Crystal	Symmetry	Case	Functional	Remark	Calculated band gap Eg [eV]	experimental value
TiSiC2	P63mc	+1.2% shear strain between [0001] and [11-20]	DFT-LDA	-	0.94	-
copper zinc tin sulfide Cu2ZnSnS4	No. 40	uniaxial ε_[100] = +2.4%, ε⊥ = 0	DFT (r2SCAN)	-	0.00	-
O4PSc	No. 180	keeping the AlPO4 lattice	GW (G0W0@HSE06)	-	8.27	unstrained O4PSc (I41/amd): optical gap = 7.0 eV (single crystal, excitonic)
ordered Sb2S1.5SeTe0.5	No. 156	uniaxial [1-100] strain of -0.75%	HSE06+D3	-	0.68	-
rubidium niobium bromide RbNbBr3	No. 194	-	DFT (r2SCAN)	doubtful: a missing or small moment may come from starting with too little spin, or none	0.00	-
cesium telluride Cs2Te3	No. 36	-	SCAN	-	0.73	-
tantalum tungsten germanide Ta2WGe2	No. 127	(001) plane strained biaxially by -3%	hybrid DFT (HSE06)	-	0.00	-
Sc-Ni-Bi compound ScNi6Bi	No. 123	-	DFT (r2SCAN)	-	0.00	-
AuScSe2	P3m1	on the lattice of AgScSe2	DD-RSH-CAM	-	1.62	-
Hf3SeTe5	No. 156	-	r²SCAN+D3(BJ)	-	0.00	-
ordered ReTiS1.5Te2.5	No. 156	-	rVV10	-	0.00	-
F2HK	No. 12	keeping the TlHF2 lattice	hybrid DFT (HSE06)	-	8.16	-